Formula	Symmetry	System	expt.	Theory	Remark	Result
Se5Te3W4	Cm	uniaxial strain ε = +1.5% along [001]	-	PBE+D3(BJ)	-	longest center-to-vertex distance in the Te coordination polyhedron 2.735 angstrom; ⟨ε⊥⟩ -0.249 %
Ge3O8Zr	Cmmm	-	-	LDA	-	calculated direct gap Eg,dir 2.087 eV
Ag5In4Sn	Cm	(010)-plane biaxial strain: -1%	-	r2SCAN	-	near-Fermi-level density of states (DOS, window half-width ≈ 0.2 eV) 0.324 states/eV per atom; average of the two in-plane principal stresses (tension taken as positive) -0.667 GPa
NiO	R-3m	-	shear modulus 90.5 GPa (trigonal, single crystal, 296 K, Hill average from single-crystal constants, ultrasonic pulse), Young's modulus 231.9 GPa (single crystal, 298 K, Voigt-Reuss-Hill average of measured pseudocubic elastic constants), Poisson's ratio 0.278 (trigonal, single crystal, 296 K, Hill average from single-crystal constants, ultrasonic pulse), longitudinal speed of sound 6.58 km/s (trigonal, single crystal, 296 K, Hill average from single-crystal constants, ultrasonic pulse), transverse speed of sound 3.651 km/s (trigonal, single crystal, 296 K, Hill average from single-crystal constants, ultrasonic pulse), Debye temperature 571.8 K (trigonal, single crystal, 300 K, from elastic constants, ultrasonic pulse)	MACE-MPA-0 (machine-learned potential)	-	G_VRH 116.8 GPa; E_VRH 293.2 GPa; Poisson's ratio (Hill) 0.255; longitudinal acoustic velocity (polycrystalline average) 7.409 km s⁻¹; transverse elastic wave velocity in the polycrystal 4.250 km s⁻¹; θD from elastic constants 661.6 K
AlGa2InO6	R3	-1.5% equibiaxial strain in (0001), other strain components zero	-	LDA	-	calculated band gap Eg 2.62 eV
CN3Nb2Ti2	Pmmm	-	-	revTPSS	-	calculated band gap Eg 0.00 eV
lonsdaleite Ge	-	initially hexagonal diamond	-	PBEsol	-	calculated band gap Eg 0.00 eV
BaGeHSc	P-6m2	-	-	PBE	-	heat of formation -0.55 eV atom⁻¹
HfFeGe	P-62m	-	-	PBE	-	cell volume per atom 15.4 Å3/atom
BiO6Pb2Ta	Pmm2	pressurized to 1.5 GPa	-	PBEsol	-	calculated band gap Eg 1.19 eV
Al2SSe	-	2D form	-	HSE06	-	calculated direct gap Eg,dir 3.517 eV
HfSi4C3Ge2	I-4m2	-	-	MACE-MPA-0 (machine-learned potential)	-	stiffness matrix element C44 27.01 GPa; Poisson's ratio (Hill) 0.374; longitudinal acoustic velocity (polycrystalline average) 5.368 km s⁻¹; transverse elastic wave velocity in the polycrystal 2.404 km s⁻¹; θD from elastic constants 326.6 K
AsIn3Sb2	Imm2	uniaxial strain ε = -0.75% along [100]	-	MACE-MPA-0 (machine-learned potential)	-	cell volume per atom 33.8 Å3/atom
PbS4Sn	I-4	-	-	PET-OMAD-S (machine-learned potential)	-	heat of formation -0.13 eV atom⁻¹
quartz (O2Si)	P3121	(0001)-plane biaxial strain: -2%	unstrained O2Si (α-quartz, P3121): band gap 8.9 eV	r2SCAN	-	calculated band gap Eg 6.35 eV
C3PbSi3Sn	P3m1	(0001)-plane biaxial strain: +1.6%	-	r2SCAN	doubtful: the k-mesh, or the interpolation on it, may be too coarse	near-Fermi-level density of states (DOS, window half-width ≈ 0.2 eV) 0.192 states/eV per atom
L12 AlNi3	-	+2.4% [001] uniaxial strain, lateral dimensions fixed	-	MEAM (force field)	-	strain-induced change in total energy 5.079 meV/atom; stress along the uniaxial loading direction (positive for tension) 5.825 GPa
Sc2CS	P3m1	-	-	PET-OMat-S (machine-learned potential)	-	cell volume per atom 20.1 Å3/atom
Ag2S	P212121	-	Ag2S (α): formation enthalpy -31.8 kJ/mol (298 K)	r2SCAN	-	heat of formation -0.11 eV atom⁻¹
Ge3O8Si	Cmmm	(100)-plane biaxial strain: +0.5%	-	PBE	-	unit-cell parameter a 6.227 angstrom; lattice parameter b 6.294 angstrom; lattice parameter c 5.742 angstrom; mass density 5.518 g/cm^3; mean nearest-neighbour (NN) spacing 1.852 angstrom; shortest O–X distance (X in the first shell) 1.807 angstrom
Al2InN4Y	P-42m	(110)-plane biaxial strain: +1.5%	-	HSE06@PBE	-	calculated band gap Eg 2.29 eV
InN2Sc	R-3m	-	-	revPBE	-	average electron effective mass 0.71 m_e
SeSn2Te	-	2D form, biaxially strained in plane by +2%	-	r2SCAN	-	electron affinity χ 3.48 eV
CoNi7Si4	P-3m1	pressurized to 5 GPa	-	SevenNet-0 (machine-learned potential)	-	cell volume per atom 10.7 Å3/atom